Calculated properties

Task: estimate the LAK result for a two-dimensional crystal of WMoTe$_2$Se$_2$.
Answer: calculated band gap 1.5 eV

Task: estimate the PBE+D3(BJ) result for a (110)-oriented B1 CaTe surface (4.5 Å film).
Answer: calculated band gap 2.3 eV
Measurements on bulk CaTe (Fm-3m) find an optical gap of 4.1 eV.